crystal & space group & system & method & remark & result & observed \\
\hline
La8Ge3AsTe4 & No. 166 & - & optPBE-vdW & - & density of states within about 0.4 eV of the Fermi level 0.286 states/eV per atom & - \\
MgSc2SnO6 & - & (10-10) film, about 9 Å thick (on the ordered crystal's own axes), with In for the outermost Sc & SOGGA & - & electron affinity 4.8 eV & - \\
GeSi5 & No. 186 & neutral vacant silicon site (site 4 of 5), 48-atom simulation cell & AM05 & doubtful: the cell, or its vacuum, may be too small for this result & calculated widest gap near the Fermi level 0.257 eV; calculated gap between filled and empty levels 0.257 eV & - \\
ilmenite nickel titanium trioxide & - & substitutional yttrium on the titanium site, substitution level 1/8 & HSE & not the ground state & calculated widest gap near the Fermi level 3.411 eV; calculated gap between filled and empty levels 0.000 eV; net spin moment of the cell 15 μB; largest spin moment on one atom 1.708 μB & - \\
tantalum disulphide & No. 166 & substitutional scandium on the tantalum site, substitution level 1/8 & r2SCAN-L & doubtful: it includes the strain energy of another functional's geometry & substitution energy -1.9 eV & - \\
Y3ScO6 & No. 148 & substitutional phosphorus on the oxygen site (site 2 of 2), substitution level 1/24 & HSE & - & calculated widest gap near the Fermi level 2.593 eV; calculated gap between filled and empty levels 1.565 eV; net spin moment of the cell 1 μB; largest spin moment on one atom 0.521 μB & - \\
BaCuBi & No. 194 & - & r²SCAN & - & lattice constant a 4.721 Å; lattice constant c 9.605 Å & a = 4.726, c = 9.438 Å (diffraction) \\
Ta2Co & No. 140 & - & HSE & - & density of states within about 0.4 eV of the Fermi level 0.650 states/eV per atom & - \\
nickel tantalate & No. 136 & substitutional calcium on the tantalum site, substitution level 1/8 & HSE & doubtful & calculated widest gap near the Fermi level 0.925 eV; calculated gap between filled and empty levels 0.411 eV & - \\
CoPt2Cu & - & (110) film, about 8 Å thick & PBEsol+DMFT & - & largest lasting moment of a d shell in the paramagnet 1.792 μB; largest instantaneous moment of a d shell 1.970 μB & - \\
Rh2O3(II)-type aluminum(III) oxide & - & substitutional vanadium on the aluminum site, 6.25% V doping & HSE & - & calculated widest gap near the Fermi level 3.420 eV; calculated gap between filled and empty levels 3.420 eV; net spin moment of the cell 2 μB & undoped Al2O3 (phase not stated): band gap = 9.0 eV (approximate) \\
Sn3Ge5 & Pmm2 & Bi substituting for Sn (site 1 of 3), 1 in 12 & MACE-MPA-0 (machine-learned potential) & - & substitution energy 0.5 eV & - \\
CuNbO3 & No. 2 & substitutional zinc on the copper site, substitution level 1/6 & r2SCAN+rVV10 & - & net spin moment of the cell 1 μB; largest spin moment on one atom 0.229 μB & - \\
(0 0 1) BaCuSn2 surface & No. 63 & 9.2 Å thick & vdW-DF-C09 & - & surface energy 0.9 J/m2 & - \\
Fr2Ni3Te4 & Fmmm & - & BEEF-vdW & - & hole mass (harmonic mean over directions) 0.888 m_e & - \\
V2CuAu3 & No. 6 & - & GGA-PBEsol & - & density of states within about 0.4 eV of the Fermi level 1.032 states/eV per atom; spin polarisation near the Fermi level 46.73 %; largest spin moment on one atom 1.506 μB; energy of mixing from VAu2 and VCu2 in the Cmcm structure 7.077 meV/atom & - \\
(1 0 1) Ti6CSb2 surface & No. 225 & 19.1 Å thick & HSE & - & work function 4.1 eV & - \\
Hf2WTiO8 & Imm2 & (010) surface, 10.1 Å film & DFT-LDA & doubtful & work function 4.2 eV & - \\
(1 1 0) TaRhCoZn surface & No. 216 & 6.4 Å thick & r²SCAN & doubtful: it includes the strain energy of another functional's geometry & surface energy 2.3 J/m2 & - \\
TiPd6In & No. 123 & substitutional niobium on the titanium site, substitution level 1/4 & GGA-PBEsol & - & substitution energy 0.5 eV & - \\
YSc3GaN5 & No. 44 & - & GGA-PBEsol & - & calculated band gap 0.4 eV & - \\
CsCl-type ruthenium monoaluminide & - & substitutional lutetium on the ruthenium site, substitution level 1/16 & r²SCAN & - & lattice constant a 3.011 Å; mean distance from the doped site to its 8 nearest neighbours 2.787 Å; change in volume per atom 2.872 % & - \\
M'-LuTaO4 & P2/c & Au substituting for Ta, 1 in 4 & GGA-PBEsol & - & substitution energy 11.5 eV & - \\
(10-10) Y3Ni2AuIn3 surface & No. 189 & 6.5 Å thick & GGA-PBEsol & - & work function 3.4 eV & - \\